Simulation summary

Al₂O₆W (space group No. 162), -1.2% biaxial strain parallel to (0001) by r²SCAN → theoretical bandgap energy 2.9 eV
Sc2InAlN4 (space group R3m) by r2SCAN0 → theoretical bandgap energy 3.1 eV
Y₂Zn₃Zr (space group No. 12) by r2SCAN+SOC → theoretical bandgap energy 0.0 eV
BiTi₂ (space group No. 139), +1% biaxial strain parallel to (100) by MS0 → theoretical bandgap energy 0.0 eV
Cs₃ScF₆ (cesium hexafluoroscandate) (space group No. 87) by HSE06 → theoretical bandgap energy 8.4 eV
B3 beryllium sulphide, +1% biaxial strain parallel to (110) by HSE06 → theoretical bandgap energy 4.0 eV [experimental value: unstrained BeS (F-43m): band gap 5.5 eV]
Ge₂MgRh₂Sr (space group No. 164), lattice parameters set to CaMgRh₂Ge₂ values by r2SCAN+SOC → theoretical bandgap energy 0.0 eV
Hf₂KLaO₆ (space group No. 123), lattice parameters set to KLaTi₂O₆ values by mBEEF → theoretical bandgap energy 4.2 eV
BiNY₂ (space group No. 129) by HSE12+SOC → theoretical bandgap energy 0.0 eV
MgIn2TiO6 (space group R3) by HSE06 → theoretical bandgap energy 4.4 eV
BrFr₂I₃In₂ (space group No. 6) by PBEsol+SOC → theoretical bandgap energy 2.1 eV
Hf4Ga2CN (space group P-3m1) by SCAN+rVV10 → theoretical bandgap energy 0.0 eV
8H-SiC (space group P63mc) by TASK → theoretical bandgap energy 2.4 eV [experimental value: band gap 2.8 eV (8-layer polytype, optical)]
Ga5P3AsSb (space group R3m) by r2SCAN0 → theoretical bandgap energy 1.4 eV
VP (space group P-6m2) by OFR2 → theoretical bandgap energy 0.0 eV
karrooite (magnesium dititanate) by N12 → theoretical bandgap energy 2.8 eV [experimental value: band gap 3.6 eV (298 K)]
MnRhSnTi (space group No. 216) by HSEsol → theoretical bandgap energy 0.8 eV
PtSnS (space group Pca21) by HISS+SOC → theoretical bandgap energy 1.3 eV
CoCN2 (space group P63/mmc), -2% biaxial strain in the (0001) plane by HSE06 → theoretical bandgap energy 0.0 eV
Al₃In₃N₅P (space group No. 156) by HSE06 → theoretical bandgap energy 0.0 eV
GeReRhRu (space group No. 216) by r²SCAN → theoretical bandgap energy 0.0 eV
BaGe₂Se₈Sr₃ (space group No. 6) by r2SCANh → theoretical bandgap energy 2.3 eV
MgGeP2 (space group I-42d), +1.6% uniaxial strain along [001] by HSE06 → theoretical bandgap energy 2.2 eV [experimental value: unstrained MgGeP2 (sphalerite, F-43m): band gap 2.0 eV]
Au₂CuGa₃Sn₃Zr₃ (space group No. 2), -3% biaxial strain parallel to (010) by HISS → theoretical bandgap energy 0.0 eV